Simulation summary

r2SCAN meta-GGA run on Ca2La2Ni6H (Cm), no spin finished: volume = 16.9 Å^3/atom
HSE06 hybrid DFT run on Bi2O3 (bismuth sesquioxide) (I4/mmm, No. 139) finished: calculated band gap = 0.51 eV; vs expt.: Bi2O3 (α, monoclinic, P21/c): band gap 2.8 eV
r2SCAN+rVV10 run on Ba3P4 (Fdd2, No. 43) finished: volume = 29.8 Å^3/atom; vs expt.: volume 29.74 Å³/atom (diffraction)
r2SCAN meta-GGA run on BaMgSn (P4/nmm, No. 129) finished: formation energy per atom = -0.70 eV per atom